DFT results

compound, symmetry, method, remark, result, experimental value
YAgO2, R-3m, r2SCANh, -, calculated smallest direct gap 4.24 eV; calculated band gap with SOC 3.62 eV; density ρ 5.78 g/cm^3; energy above the lowest-energy combination of other phases -10 meV atom⁻¹, -
HgCdS2, P-4m2, HSE06 hybrid DFT, -, calculated smallest direct gap 1.22 eV, -
Li2GeP2, I-42d, r2SCANh, -, calculated smallest direct gap 2.28 eV; density ρ 2.64 g/cm^3; energy above the lowest-energy combination of other phases 60 meV atom⁻¹, -
RbCd7Tl3In3Sb13, R3m, HSE06 hybrid DFT, -, calculated smallest direct gap 0.76 eV, -
π-phase SnSe, -, HSE06 hybrid DFT, -, calculated smallest direct gap 1.68 eV; calculated band gap with SOC 1.61 eV, "SnSe (cubic pi-SnS type, 64 atoms per cell, P213): band gap 1.28 eV (nanostructure, UV-vis-NIR absorption); SnSe (orthorhombic, Pnma): smallest direct gap 1.2 eV (300 K)"
LuCdF5, C2/c, PBE0, -, calculated smallest direct gap 7.41 eV; density ρ 5.38 g/cm^3; energy above the lowest-energy combination of other phases 62 meV atom⁻¹, -
Ca2CuZn2P3, P63/mmc, HSE06 hybrid DFT, -, calculated smallest direct gap 1.28 eV, -
MgZnO2, Cmmm, HSE06 hybrid DFT, -, calculated smallest direct gap 3.78 eV, "MgZnO2 (alloy, P63mc): band gap 4.5 eV (film)"
TiV6O17, C2/m, HSE06 hybrid DFT, -, calculated smallest direct gap 3.93 eV, -
Na2PdC2, P-3m1, r2SCAN meta-GGA, -, calculated smallest direct gap 1.09 eV, "smallest direct gap 2.09 eV (powder, diffuse reflectance)"
Cu5MgGe2O8, C2/m, HSE06 hybrid DFT, -, calculated smallest direct gap 2.49 eV, -
PtPo7O16, C2, DFT (PBEsol), -, calculated smallest direct gap 1.73 eV, -
Si2CS2, I-4m2, HSE06+D3, -, calculated smallest direct gap 1.99 eV; density ρ 2.80 g/cm^3; energy above the lowest-energy combination of other phases 96 meV atom⁻¹, -
PbBiMnO4, P21/c, r2SCAN+U, -, calculated smallest direct gap 1.40 eV, -
delafossite CuScO2, R-3m, HSE06 hybrid DFT, -, calculated smallest direct gap 3.68 eV; density ρ 4.56 g/cm^3; energy above the lowest-energy combination of other phases -13 meV atom⁻¹, "optical gap 3.88 eV (3-layer polytype, powder, UV-vis absorption spectra)"
NdTiNbO6, Pna21, r2SCANh, 4f levels left out, calculated smallest direct gap 4.36 eV, -